Within PET-OMat-S (machine-learned potential), V_Ti× in a sheet of titanium selenide (TiSe2) (36-atom cell, Ti-rich) is found to have a defect formation energy of 5.29 eV.
V_Ge× (site 2 of 5) in ordered Si0.125Ge0.875 (Amm2, #38) (32-atom cell, Si-rich) was studied in LDA (remark: doubtful: it includes the strain energy of another functional's geometry), where its defect formation energy equals 2.77 eV.
Within PBE, Li8SeS3 (Pm-3m) is found to have a crystal density of 1.986 g cm⁻³, a nearest-neighbor distance averaged over all atoms of 2.493 angstrom, a length of lattice vector a of 5.778 angstrom, an average distance from S to its 8 nearest neighbors of 2.488 angstrom and an average distance from Se to its 8 nearest neighbors of 2.545 angstrom.
A nanosheet of platinum sulfide (PtS2) (P-3m1, #164) (1 layer) was studied in PBEsol (remark: doubtful), where its harmonic mean of the directional hole effective masses equals 1.339 m_0.
Within LDA, the (11-20) surface of wurtzite InSb (P63mc) (9.1 Å film) is found to have a nearest-neighbor distance averaged over all atoms of 2.777 angstrom, a slab thickness between the outermost nuclei of 7.362 angstrom and a minimum nearest-neighbour distance of 2.763 angstrom.
Within HSE06@PBE, a nanosheet of ordered InTe0.5Se0.5 (R3m, #160) (2 layers) (remark: doubtful) is found to have an ionisation energy of 5.41 eV.
Within PBEsol+U, sodium chromium selenide (NaCrSe2) (R-3m, #166) is found to have a net magnetization of 0.75 μB per atom. Experimentally, it has a saturation moment per atom of 0.75 μB (single crystal, in a saturating field, 2 K, SQUID magnetometry).
Within PBEsol, the (100) surface plane of cobalt zirconium silicide (Co2ZrSi2) (I4/mmm, #139) (3.7 Å film) is found to have an E_surf of 2.66 J m⁻².